[r2SCAN+D3(BJ)] monoclinic C6N6S3 (P2_1/m): average volume per atom = 16.4 Å^3/atom; vs experiment: C6N6S3 (Pbca): volume = 18.88 Å³/atom (diffraction)
[TM] tetragonal CoGa5U (P4/mmm), +1% biaxial strain in the (001) plane: average volume per atom = 16.6 Å^3/atom; vs experiment: unstrained CoGa5U (P4/mmm): volume = 17.24 Å³/atom (diffraction)
[DFT-PBEsol] PdGaSn (P4mm), at 4 GPa: average volume per atom = 17.6 Å^3/atom
[DFT-PBEsol] tetragonal F2I2Rb2Zn (I4/mmm): average volume per atom = 26.2 Å^3/atom
[PET-MAD-S 1.6 (machine-learned potential)] ScNb2In3 (Cmmm): average volume per atom = 20.3 Å^3/atom
[DFT-PBEsol] triclinic AgCu3Pb2S4Se2 (P1): average volume per atom = 22.5 Å^3/atom
[hybrid DFT (HSE06)] monoclinic Hg2MgTe6Zn3 (C2): average volume per atom = 31.7 Å^3/atom
[SevenNet-l3i5 (machine-learned potential)] Al5NPSb3 (Cm) (remark: doubtful: it relaxed to a cell whose proportions differ from the given one's by over 8%): average volume per atom = 22.7 Å^3/atom
[hybrid DFT (HSE06)] monoclinic GeO2 (germania) (C2/m), +1% uniaxial strain along [001]: average volume per atom = 21.9 Å^3/atom; vs experiment: unstrained GeO2 (P42/mnm): volume = 9.26 Å³/atom (diffraction)
[hybrid DFT (HSE06)] tetragonal AlBa2Zn7 (P-4m2): average volume per atom = 22.9 Å^3/atom
[DFT (r2SCAN)] rhombohedral ordered Si0.375Ge0.625 (R3m): average volume per atom = 21.7 Å^3/atom
[hybrid DFT (HSE06)] tetragonal calcium titanate (I4/mcm), +1.5% uniaxial strain along [110]: average volume per atom = 11.2 Å^3/atom; vs experiment: unstrained CaTiO3 (I4/mcm): volume = 11.76 Å³/atom (298 K, diffraction)